Calculations on Hf3GeN2 (P63/mmc) with r2SCAN yield a shear modulus of 112 GPa and a Young's modulus of 284 GPa.
Calculations on AgMgF3 (R-3c) with HSE06 yield a computed smallest direct band-gap energy Eg,dir of 4.70 eV.
Calculations on TiTcN2 (Pmmn) with r2SCAN yield a magnetization M of 0.00 μB per atom.
Calculations on chalcopyrite MgSnSb2 (compare: mixture) with LDA against the same mixture relaxed again yield an E(compound) − E(competing-phase mixture) in DFT-LDA of 53 meV/atom.
With r2SCAN, we obtain for Lu5Ge3 (P6_3/mcm) an average volume per atom of 22.8 Å3/atom.
Calculations on the (100) surface of Ag2SiSeS2 (Imm2) with r2SCAN+rVV10 yield a surface energy of 0.38 J m⁻².
Calculations on an arsenic antisite on the gallium site (AsGa) in luzonite-type In0.25Ga0.75As with the study of a defect in DD-RSH-CAM (with r2SCAN+rVV10's lattice and size correction) yield a donor level below the CBM (DD-RSH-CAM) of 0.32 eV and a DD-RSH-CAM energy separation between the deepest defect level and the nearer of the VBM and CBM of 0.49 eV.
With r2SCAN+rVV10, we obtain for Ca3SnSe4 (R-3m) a density ρ of 4.38 g/cm³, an energy relative to the most stable decomposition products of 36 meV/atom and an E_coh of 4.45 eV/atom.
Calculations on NiGeSb (P2_1/c) with r2SCAN yield a density ρ of 7.78 g/cm³, an energy relative to the most stable decomposition products of 49 meV/atom, an E_coh of 3.83 eV/atom and a total density of states (TDOS) at EF of 0.19 per eV per atom.
With HSE06, we obtain for hexagonal perovskite Ba5Ta4O15 a bulk modulus K at the HSE06 level of 125 GPa, a modulus of rigidity from HSE06 of 64 GPa and an E (HSE06) of 164 GPa.
Calculations on Ag2CdSiS4 (I-42m) with r2SCAN yield a compression modulus of 64 GPa.
With r2SCAN, for its lowest face, we obtain for CsCl-type HfOs a specific surface energy of 2.84 J m⁻² and a work function Φ of 4.54 eV.
With r2SCAN, we obtain for ScZr2In (P4/mmm) a mean formation energy of a set of vacancies of 2.04 eV.
With r2SCAN+rVV10, we obtain for Sc5Ge3 (P6_3/mcm) a density ρ of 4.61 g/cm³, an E_coh of 5.10 eV/atom and a total density of states (TDOS) at EF of 0.54 per eV per atom.
With r2SCAN+rVV10, we obtain for La3NI3 (I4_132) a magnetization M of 0.00 μB per atom.
Calculations on the hydrogen interstitial (H_i) in Ta5Al3C (P6_3/mcm) with r2SCAN yield a binding energy of a single interstitial H atom of -0.18 eV, a ΔV_rel(H_i) of 1.8 Å^3 and a net cell magnetic moment change ΔM for one added H atom of 0.00 μB.
With r2SCAN, we obtain for the dilute limit of P doping in MnFe6Co5 (Cmmm) a solution energy of P of -0.47 eV, an enthalpy of solution of P at saturation of 0.97 eV and a misfit volume of P of -2.4 Å^3.
With r2SCAN, we obtain for Rb24Pb7AsF48 (P1) a shear modulus of 11 GPa and a Young's modulus of 28 GPa.
Calculations on Zn15Be16SnTe32 (I-4m2) with HSEsol yield an E_f of -0.48 eV/atom.
Calculations on a (041) slab of CaMg11Al (C2/m) with r2SCAN yield a surface energy of 0.77 J m⁻².
With r2SCAN, we obtain for Ra7Co6O19 (C2/m) a density ρ of 8.34 g/cm³, an energy relative to the most stable decomposition products of 63 meV/atom and an E_coh of 4.86 eV/atom.
With r2SCAN, we obtain for Bi2SnSe4 (R-3m) an energy separation between the CBM and the opposite-spin conduction band edge of 0.00 eV, a splitting between the lowest and next conduction bands at the conduction band minimum of 1.01 eV, a smallest energy separation to the next band among states near the valence band maximum of 0.76 eV, an effective hole mass mh* along the direction of smallest mass of 0.18 m_0, a largest principal effective mass of holes of 0.30 m_0 and an energy separation between the VBM and the opposite-spin valence band edge of 0.00 eV.
With r2SCAN, we obtain for NaTh4Se5 (I4/mmm) a shear modulus of 29 GPa and a Young's modulus of 79 GPa.
With r2SCAN+U, we obtain for spinel CoGa2O4 a lowest formation energy of an AB + BA antisite defect pair of 0.34 eV.
With r2SCAN, we obtain for Zr3Ge2 (P4/mbm) a surface energy γ of the lowest-energy face in its most stable termination of 1.70 J m⁻².
With r2SCAN, we obtain for Cu2CdSiSe4 (Pmn21) a compression modulus of 66 GPa.
Calculations on CaSeO3 (P2_1/c) with r2SCAN yield a density ρ of 3.91 g/cm³, an energy relative to the most stable decomposition products of -84 meV/atom and an E_coh of 4.66 eV/atom.
With QSGW, we obtain for calcite-type AlBO3 (R-3c) a minimum direct band gap (QSGW) of 11.15 eV.
Calculations on stannite-type Cu2ZnSiTe4 with HSE06 yield an average volume per atom of 26.9 Å3/atom.
With HSE06+D3, we obtain for Bi2Te2Se (R-3m) a computed electronic band gap of 0.39 eV. In experiments on Bi2Te2Se (R-3m), the band gap is 0.3 eV (n-type).
With HSE06+D3, we obtain for Li2SnTeO6 (Pnn2) a computed smallest direct band-gap energy Eg,dir of 4.55 eV, a computed SOC-corrected band gap of 4.55 eV, a density ρ of 5.62 g/cm³ and an energy relative to the most stable decomposition products of -13 meV/atom. In experiments on it, the band gap is 4.0 eV.
With HSE06, we obtain for NaP5 (Pnma) a computed electronic band gap of 2.00 eV.